First-principles data

GGA-PBEsol predicts that CsAg2Cl2Br (P21/m) has a volume of 29.8 Å³/atom.

r2SCAN+D3(BJ) gives ZnGeCl<sub>6</sub> (C2) a volume of 22.9 Å³/atom.

MACE-MPA-0 (machine-learned potential) gives ordered Hf<sub>0.75</sub>Zr<sub>0.25</sub>O<sub>2</sub> (P-42m) a volume of 11.4 Å³/atom.

GGA-PBE gives GaAlSbAs (Cm) a volume of 26.7 Å³/atom.

PET-OMat-S (machine-learned potential) predicts that Li<sub>2</sub>AgAlN<sub>2</sub> (Pmn2<sub>1</sub>) has a volume of 10.7 Å³/atom.

GGA-PBEsol predicts that InBPAs (P3m1) has a volume of 19.0 Å³/atom.

GGA-PBE gives Ba<sub>2</sub>TiNbO<sub>6</sub> (P4/mmm) a volume of 13.6 Å³/atom.

SevenNet-l3i5 (machine-learned potential) gives ScInSi<sub>2</sub>O<sub>7</sub> (C2) a volume of 12.1 Å³/atom.

optB88-vdW gives W2MoO9 (P-3m1) a volume of 14.1 Å³/atom.

When PtSe2 (P-3m1) is measured, the volume is 20.18 Å³/atom (diffraction). PBE+D3(BJ) gives 1T-PtSe2 (P-3m1) a volume of 19.7 Å³/atom.

As measured, Ge2N2O (Cmc21) has a volume of 13.68 Å³/atom (diffraction). SevenNet-0+D3(BJ) (machine-learned potential) gives Ge<sub>2</sub>N<sub>2</sub>O (Cmc2<sub>1</sub>) a volume of 13.8 Å³/atom.

Experimentally, GeTe (Fm-3m) has a volume of 26.81 Å³/atom (diffraction). MACE-MPA-0 (machine-learned potential) gives rock-salt GeTe a volume of 27.1 Å³/atom.